First-principles data

compound & symmetry & case & method & remark & mean atomic volume [Å3/atom] & measured \\
\hline
β-O & R-3m & - & LDA & - & 14 & - \\
C$_{18}$H$_{16}$O$_{4}$S$_{2}$ & No. 14 & - & r²SCAN+D3(BJ) & - & 10 & volume 10.39 Å³/atom (293 K, diffraction) \\
C$_{8}$H$_{6}$S$_{2}$ & No. 14 & +0.75% axial strain in the [001] direction & PET-OMat-S+D3(BJ) (machine-learned potential) & - & 12 & unstrained C8H6S2 (P21/c): volume 11.96 Å³/atom (173 K, diffraction) \\
FeCo3Si2 & C2/m & at 7.5 GPa & GGA-PBEsol & - & 10 & - \\
C$_{4}$H$_{6}$N$_{4}$O$_{3}$Se$_{2}$ & No. 2 & at 1 GPa & CHGNet 0.3.0+D3(BJ) (machine-learned potential) & - & 10 & - \\
MgAlGaHfO6 & R3 & - & HSE & - & 10 & - \\
intermetallic AlNi & No. 12 & - & GGA-PBEsol & - & 13 & AlNi (Pm-3m): volume 11.96 Å³/atom (diffraction) \\
AgHgSI & Pmma & +2.4% biaxial strain in the (001) plane & GGA-PBEsol & doubtful: it relaxed to a cell whose proportions differ from the given one's by over 8% & 29 & unstrained AgHgSI (Pmma): volume 29.06 Å³/atom (diffraction) \\
Ba$_{3}$Sc$_{2}$Cr$_{2}$As$_{2}$O$_{5}$ & No. 139 & - & r²SCAN & - & 18 & - \\
C$_{6}$Cl$_{2}$N$_{2}$S$_{4}$ & No. 14 & +1.2% biaxial strain parallel to (001) & r²SCAN+D4 & - & 17 & unstrained C6Cl2N2S4 (P21/c): volume 16.90 Å³/atom (293 K, diffraction) \\
intermetallic Ti$_{4}$NbCo$_{5}$ & No. 123 & -1.6% biaxial strain parallel to (100) & SevenNet-0 (machine-learned potential) & - & 13 & - \\
rock salt scandium phosphide & No. 225 & - & HSE & - & 19 & volume 18.74 Å³/atom (diffraction) \\
orthorhombic perovskite potassium niobate & - & - & HSE & - & 13 & volume 12.94 Å³/atom (diffraction) \\
Mg$_{3}$Y$_{3}$RhAgAu & No. 174 & - & PET-MAD-S 1.6 (machine-learned potential) & - & 23 & - \\
intermetallic Hf$_{5}$Cd$_{4}$Al & No. 123 & +0.5% biaxial strain parallel to (001) & HISS & - & 21 & - \\
Ga$_{2}$BiSb (gallium bismuth antimonide) & No. 25 & - & r²SCAN & - & 30 & - \\
Hg$_{7}$O$_{3}$Cl$_{2}$ & No. 57 & -1% biaxial strain parallel to (001) & GGA-PBEsol & - & 22 & unstrained Hg7O3Cl2 (Pbcm): volume 22.09 Å³/atom (diffraction) \\
Cd$_{2}$InVAs$_{4}$ (cadmium indium vanadium arsenide) & No. 82 & +0.75% biaxial strain parallel to (001) & r²SCAN & - & 26 & - \\
rock salt tin telluride & No. 225 & - & MS-B86bl & - & 32 & volume 31.11 Å³/atom (diffraction) \\
In$_{2}$SnSi$_{3}$O$_{11}$ & No. 1 & - & r²SCAN+D3(BJ) & - & 14 & - \\
TmZnAl & P63/mmc & - & r²SCAN & - & 20 & - \\
Cs$_{3}$AsS$_{4}$ (cesium tetrathioarsenate) & No. 217 & - & PET-MAD-S 1.6 (machine-learned potential) & - & 37 & - \\
MgAgAlSe$_{3}$ (magnesium silver aluminum selenide) & No. 8 & -1% axial strain in the [010] direction & HSE & - & 25 & - \\
Ge$_{10}$SiC & No. 8 & at 2 GPa & HSE & - & 20 & - \\